Calculated properties

Mo₄SSe₇ in P3m1, no. 156, -1% biaxial strain in the (0001) plane / HSE06@PBE / theoretical direct gap Eg,dir 1.717 eV
BiSbIBr₅, 2D sheet, +0.75% biaxial strain in its plane / HSE06@PBE / theoretical direct gap Eg,dir 3.268 eV
diamond cubic Si in Fd3̄m, no. 227 / DFT-r2SCAN / theoretical direct gap Eg,dir 2.757 eV; vs experimental value: smallest direct gap 3.4 eV (diamond, approximate)
Li₅NCl₂ in R3̄m, no. 166 / DFT-r2SCAN / theoretical direct gap Eg,dir 2.675 eV
Al₄GaP₅ in Imm2, no. 44 / DFT (LDA) / theoretical direct gap Eg,dir 1.446 eV
Hf₃GeO₈ in R3̄, no. 148 / DFT-PBE / theoretical direct gap Eg,dir 4.109 eV
Li2BaTa2O7 in I4/mmm, on the lattice of Li2SrTa2O7 / HSE06@PBE / theoretical direct gap Eg,dir 4.399 eV
SnSi₄Ge₅ in Cm, no. 8, -3% uniaxial strain along [001], other dimensions held / DFT (LDA) / theoretical direct gap Eg,dir 0.500 eV
Pd₃Mg₂O₈ in P6₃mc, no. 186 / LDA+U / theoretical direct gap Eg,dir 0.745 eV
alpha-quartz SiO2 in P3221 / DFT-HSE06 / theoretical direct gap Eg,dir 7.829 eV; vs experimental value: SiO2 (P42/mnm): optical gap 8.75 eV (single crystal, 290 K, optical absorption threshold)
MoWSe₄ in Pmma, no. 51 / GLLB-SC / theoretical direct gap Eg,dir 1.446 eV; vs experimental value: MoWSe4 (alloy, P63/mmc): smallest direct gap 1.56 eV (optical absorption at room temperature)
AlIn₂As₂Sb in Imm2, no. 44, +0.75% shear strain between [010] and [001] / mBJ / theoretical direct gap Eg,dir 0.545 eV
monoclinic GaInO₃ in C2/m, no. 12, +1.6% biaxial strain in the (001) plane / DFT-PBEsol / theoretical direct gap Eg,dir 1.414 eV; vs experimental value: unstrained GaInO3 (β-Ga2O3 type, C2/m): band gap 3.3 eV (approximate)
TiZrPb₂O₆ in Pmm2, no. 25, started as Pm / PW91 / theoretical direct gap Eg,dir 2.220 eV
Pt₂ZnCdF₁₂ in P1̄, no. 2, -1.5% biaxial strain in the (001) plane / HSE06@PBE / theoretical direct gap Eg,dir 4.091 eV
InAlPSb in P3m1, on the lattice of GaAlPSb / DFT-PBEsol / theoretical direct gap Eg,dir 0.352 eV
Ti₂SnCaO₆ in P4/mmm, no. 123 / revPBE / theoretical direct gap Eg,dir 1.758 eV
AgBP₂S₆, 2D sheet, -1.5% biaxial strain in its plane / PBE0@PBE / theoretical direct gap Eg,dir 3.071 eV
GaInP₂ in Pmn2₁, no. 31, -2.25% biaxial strain in the (001) plane / DFT-PBE / theoretical direct gap Eg,dir 0.874 eV; vs experimental value: unstrained GaInP2 (alloy, F-43m): band gap 1.9 eV (295 K)
Zr₂SnCaO₆ in P4/mmm, no. 123, at 4 GPa / LAK / theoretical direct gap Eg,dir 3.301 eV
MgO in Fm3̄m, no. 225 / GW (G0W0 from PBE) / theoretical direct gap Eg,dir 6.897 eV; vs experimental value: band gap 7.7 eV (rock salt)
InP in R-3m / HSE06@PBE / theoretical direct gap Eg,dir 1.098 eV; vs experimental value: InP (F-43m): band gap 1.34 eV (298 K)
WSSe in P6̄m2, no. 187 / PBE0@PBE / theoretical direct gap Eg,dir 2.163 eV; vs experimental value: WSSe (alloy, P63/mmc): optical gap 1.77 eV (1 layer, micro-photoluminescence peak)
trigonal Te in P3₂21, no. 154, +1.2% uniaxial strain along [0001] / DFT-r2SCAN / theoretical direct gap Eg,dir 0.395 eV; vs experimental value: unstrained Te (P3121): band gap 0.33 eV (298 K)